Computed values

CrTiCN [Cm], (001) in-plane biaxial strain of -1.2%
functional: DFT-PBEsol
density of states within about 0.4 eV of the Fermi level: 0.424 states/eV per atom
largest spin moment on one atom: 1.424 μB
energy relative to the unstrained cell: 5.250 meV/atom
mean in-plane stress, positive in tension: -7.600 GPa

TaNbO5 [I4mm]
functional: PW91
volume: 19.1 Å³/atom

LiCaSn [P63/mmc]
functional: revPBE+D3(BJ)
theoretical band gap: 0.00 eV

ordered Cd0.25Hg0.75S0.5Te0.5 [Cmm2]
functional: Stillinger-Weber (force field)
lowest optical phonon at the zone centre (negative if imaginary): 50.38 cm⁻¹

MgGa2GeN4 [I-4], +1.5% biaxial strain in the (001) plane
functional: DFT-PBEsol
theoretical band gap: 1.87 eV

ordered Ba0.5Sr0.5MoO3 [P4/mmm], (001) in-plane biaxial strain of -2.4%
functional: DFT-PBEsol
lattice constant a: 3.893 Å
lattice constant c: 8.072 Å
density: 6.963 g/cm³
mean distance to the nearest neighbour: 2.122 Å
shortest distance from Mo to its first shell of neighbours: 1.946 Å
longest distance from Mo to its first shell of neighbours: 2.050 Å

Cs2SnAs2 [Ibam]
functional: DFT-PBEsol
mean electron mass: 0.19 m_e

CdSnSSe [P4/mmm]
functional: MS2
remark: doubtful: it includes the strain energy of another functional's geometry
energy of formation: -0.41 eV/atom

Sc5InN6 [C2/m]
functional: DFT-PBE
energy of formation: -1.52 eV/atom

MgZnH3F [Amm2]
functional: PET-MAD-S 1.6 (machine-learned potential)
lowest optical phonon at the zone centre (negative if imaginary): 83.83 cm⁻¹

TaV3O8 [Cmmm]
functional: PET-OMat-S (machine-learned potential)
volume: 10.9 Å³/atom

CuBiS2 [R-3m]
functional: DFT (LDA)
theoretical smallest direct gap: 0.907 eV
expt.: CuBiS2 (Pnma): band gap = 1.65 eV

cubic Zr3N4
functional: DFT (LDA)
hole mass (harmonic mean over directions): 0.773 m_e

GeNiSi [F-43m]
functional: DFT-PBE
density: 6.000 g/cm³
mean distance to the nearest neighbour: 2.429 Å
lattice constant a: 5.609 Å
mean distance from the Ge site to its 4 nearest neighbours: 2.429 Å

Ag3Mg5 [Amm2]
functional: PET-OMat-S (machine-learned potential)
volume: 19.6 Å³/atom

h-BN [P63/mmc], -0.8% strain applied along the [0001] axis
functional: rev-vdW-DF2
theoretical smallest direct gap: 3.482 eV
expt.: BN (hexagonal (layered), P63/mmc): smallest direct gap = 6.42 eV (film, 300 K, photocurrent excitation spectroscopy)

Gd3CSb [Pm-3m]
functional: LDA (VWN)
net moment: 4.23 μB/atom

NiGe2 [P-3m1]
functional: DFT-PBE
density of states within about 0.2 eV of the Fermi level: 0.394 states/eV per atom

wurtzite AlSb [P63mc], +4.5% shear strain between [1-100] and [0001]
functional: CHGNet 0.3.0 (machine-learned potential)
energy relative to the unstrained cell: 0.794 meV/atom
shear stress: 0.202 GPa

Ge3N4 [P31c], (0001) in-plane biaxial strain of +2%
functional: DFT (r2SCAN)
strain normal to the (0001) plane: -1.166 %

Nb2CSi [R-3m]
functional: PET-MAD-S 1.6 (machine-learned potential)
bulk modulus: 197 GPa

ordered AlTe0.25Se0.5S0.25 [P31m]
functional: MACE-MPA-0+D3(BJ) (machine-learned potential)
shear modulus (Hill average): 16.17 GPa
Young's modulus (Hill average): 41.24 GPa
highest zone-centre vibration of the computed cell: 420.7 cm⁻¹
energy relative to the P3m1 order: -27.04 meV/atom

Na2CuF4 [P21/c]
functional: DFT (r2SCAN)
lattice constant a: 3.256 Å
lattice constant b: 9.182 Å
density: 3.704 g/cm³
mean distance to the nearest neighbour: 2.016 Å
β of the conventional cell: 92.15 °
expt.: a = 3.267 Å (single crystal, single-crystal X-ray diffraction, on the paper's own axes)

ordered Ga0.5Al0.5N [P3m1], -2.25% strain applied along the [11-20] axis
functional: DFT (LDA)
static permittivity: 9.0

ZrN [Fm-3m], on the lattice of TiN
functional: PET-OMat-S (machine-learned potential)
shear modulus (Hill average): 168.6 GPa
Young's modulus (Hill average): 464.8 GPa
elastic constant C11: 1363 GPa
elastic constant C12: 275.1 GPa
elastic constant C44: 55.37 GPa
expt.: unstrained ZrN (NaCl type, Fm-3m): shear modulus = 159 GPa; unstrained ZrN (fcc, Fm-3m): Young's modulus = 510 GPa

Cu2PbTiSe4 [I-4]
functional: DFT-PBE
volume: 25.7 Å³/atom

MnP-type NiSi, at 2 GPa
functional: DFT (r2SCAN)
density of states within about 0.2 eV of the Fermi level: 0.256 states/eV per atom
melting point: 1326 K
expt.: NiSi (MnP type, Pnma) at ambient pressure: melting point = 992 °C

ScLuO3 [R-3c]
functional: DFT-PBEsol
energy of formation: -3.49 eV/atom

8H-SiC, -4.5% strain applied along the [0001] axis
functional: HSE06+D4
theoretical smallest direct gap: 3.800 eV
expt.: unstrained SiC (cubic, F-43m): smallest direct gap = 6.0 eV (300 K)

ZrSiO4 [Amm2]
functional: DFT (LDA)
remark: doubtful
mean distance from the Zr site to its 4 nearest neighbours: 1.919 Å

TaMoS2Se2 [P-6m2]
functional: rev-vdW-DF2
energy of formation: -0.98 eV/atom

TiTa2Nb3N6 [P3m1], -0.8% biaxial strain in the (0001) plane
functional: PET-MAD-S 1.6 (machine-learned potential)
volume: 10.5 Å³/atom